{"formula": "CdI2-type silicon disulfide", "xc": "DD-r2SCANH", "theoretical widest gap in the density of states around EF [eV]": 2.606, "theoretical E_gap (HOMO-LUMO) [eV]": 2.606}
{"formula": "monoclinic zirconium trisulfide", "sg": "P2_1/m, monoclinic", "xc": "HSE06+D3(BJ)", "theoretical widest gap in the density of states around EF [eV]": 2.029, "theoretical E_gap (HOMO-LUMO) [eV]": 2.029, "expt.": "optical gap = 2.0 eV (rounded literature value)"}
{"formula": "monoclinic Ti3GeO8", "sg": "P2, monoclinic", "case": "Ge_Ti× center (site 1 of 3), 24-site supercell", "xc": "HSE06", "theoretical widest gap in the density of states around EF [eV]": 3.928, "theoretical E_gap (HOMO-LUMO) [eV]": 3.928}
{"formula": "tetragonal TiSiC2", "sg": "P-4m2, tetragonal", "case": "P_C center, 6.25% P substitution", "xc": "GGA-PBEsol", "theoretical widest gap in the density of states around EF [eV]": 0.264, "theoretical E_gap (HOMO-LUMO) [eV]": 0.000}
{"formula": "trigonal ScTlGeBr6", "sg": "P312, trigonal", "case": "Pb_Tl center, 1 in every 6 substituted", "xc": "r2SCAN+rVV10", "theoretical widest gap in the density of states around EF [eV]": 2.631, "theoretical E_gap (HOMO-LUMO) [eV]": 0.000}
{"formula": "monoclinic Gd5Se2O10Br3", "sg": "C2/m, monoclinic", "case": "Sb_Se center, 1 in every 4 substituted", "xc": "HSE06", "theoretical widest gap in the density of states around EF [eV]": 3.361, "theoretical E_gap (HOMO-LUMO) [eV]": 1.140, "M_tot per cell [Bohr magnetons]": 71, "largest local magnetic moment (spin contribution) [Bohr magnetons]": 6.850}
{"formula": "tetragonal Cs2AuMnBr6", "sg": "I4/mmm, tetragonal", "case": "Cs_i× center, 30-site supercell", "xc": "PBE0", "theoretical widest gap in the density of states around EF [eV]": 1.754, "theoretical E_gap (HOMO-LUMO) [eV]": 0.000, "M_tot per cell [Bohr magnetons]": 13, "largest local magnetic moment (spin contribution) [Bohr magnetons]": 4.346}
{"formula": "HgCN2", "sg": "P21/c", "xc": "HSE06", "theoretical widest gap in the density of states around EF [eV]": 3.233, "theoretical E_gap (HOMO-LUMO) [eV]": 3.233}
{"formula": "delafossite CuAlO2", "sg": "R-3m", "case": "W substituting for Cu, 1 in 16", "xc": "HSEsol", "remark": "doubtful", "theoretical widest gap in the density of states around EF [eV]": 1.288}
{"formula": "SiO2", "sg": "C2", "case": "Se substituting for Si (site 4 of 4), 25% Se", "xc": "GGA-PBEsol", "theoretical widest gap in the density of states around EF [eV]": 4.285, "theoretical E_gap (HOMO-LUMO) [eV]": 4.285, "expt.": "undoped SiO2 (quartz, P3121): band gap = 9.0 eV (approximate)"}
{"formula": "triclinic Pb5Zn5Se8Te2", "sg": "P1, triclinic", "xc": "HSE06", "theoretical widest gap in the density of states around EF [eV]": 1.362, "theoretical E_gap (HOMO-LUMO) [eV]": 1.362}
{"formula": "trigonal Cd6S2Se3Te", "sg": "P3m1, trigonal", "case": "V_Cd× center (site 6 of 6), 48-site supercell", "xc": "HSE06", "remark": "doubtful", "theoretical widest gap in the density of states around EF [eV]": 1.199}